DFT (r2SCAN) run on MgTi₄N₅ [Immm] finished: phonon-limited resistivity at room temperature along the most conductive direction (r2SCAN, with any spin-orbit correction) = 27.77 uOhm cm
r2SCAN+rVV10 run on Zn₂SiO₄ phase III finished: V/N = 12.2 A^3/atom [measured: Zn2SiO4 (R-3): volume 12.42 Å³/atom (diffraction)]